Bi3FeO7 (P21) | r2SCAN+U | theoretical band-gap energy: 0.80 eV
chalcopyrite cadmium tin diphosphide | HSEsol | theoretical band-gap energy: 1.20 eV; vs observed: band gap = 1.17 eV (chalcopyrite, 298 K, direct)
La3B2N3 (P2/m) | HSE06 | theoretical band-gap energy: 0.00 eV
ThZnAsN (R-3m) | DD-r2SCANH with spin-orbit coupling | theoretical band-gap energy: 1.33 eV
Cs3OsO4 (Pnma) | r²SCAN | theoretical band-gap energy: 0.62 eV
Ga3SiCN3 (No. 156) | HSE06+D3 | theoretical band-gap energy: 3.68 eV
defect chalcopyrite zinc gallium telluride (No. 82) | HSE06 | theoretical band-gap energy: 1.80 eV; vs observed: band gap = 1.35 eV (defect chalcopyrite, 298 K)
molybdenum sulfoselenide (No. 164) | HSE06 | theoretical band-gap energy: 1.29 eV; vs observed: MoSeS (Janus 1H monolayer, P3m1): optical gap = 1.75 eV (monolayer, 77 K, photoluminescence)
Dy2O2(CN2) (No. 164) | HSE06 (remark: 4f levels left out) | theoretical band-gap energy: 5.18 eV
chromium(III) tetraphosphate (No. 14) | r2SCAN+U | theoretical band-gap energy: 3.15 eV
La2SiN3 (Cmce) | r²SCAN | theoretical band-gap energy: 0.00 eV
Cu2MgSiTe4 (No. 121) | r2SCAN+rVV10 | theoretical band-gap energy: 1.02 eV
AgCu2TaSe4 (No. 111) | HSE06 | theoretical band-gap energy: 2.32 eV
wurtzite MgSe (P63mc) | HSE06 | theoretical band-gap energy: 3.68 eV; vs observed: MgSe (zincblende, F-43m): band gap = 4.0 eV
Be2Si2AsP3 (No. 5) | HSE06 | theoretical band-gap energy: 1.65 eV
ZnPt3O6 (No. 65) | HSE06 | theoretical band-gap energy: 1.22 eV
barium metavanadate (No. 21) | DD-r2SCANH with spin-orbit coupling | theoretical band-gap energy: 5.62 eV
BiRhTe (P213), start: r²SCAN | GW (G0W0@r2SCAN) | theoretical band-gap energy: 0.63 eV
ordered InAs0.25P0.75 (No. 38) | G0W0 with spin-orbit coupling | theoretical band-gap energy: 1.07 eV
Ag2InAlO4 (No. 164) | HSE06 | theoretical band-gap energy: 2.05 eV
stannite CuZn2InS4 | HSE06 | theoretical band-gap energy: 2.04 eV
YCrB4 (No. 55) | HSE06 | theoretical band-gap energy: 0.00 eV; vs observed: band gap = 0.17 eV
InGaSeS2 (No. 36) | HSE06 | theoretical band-gap energy: 2.37 eV
SrZn2O3 (No. 71) | an optimally tuned hybrid with spin-orbit coupling | theoretical band-gap energy: 3.71 eV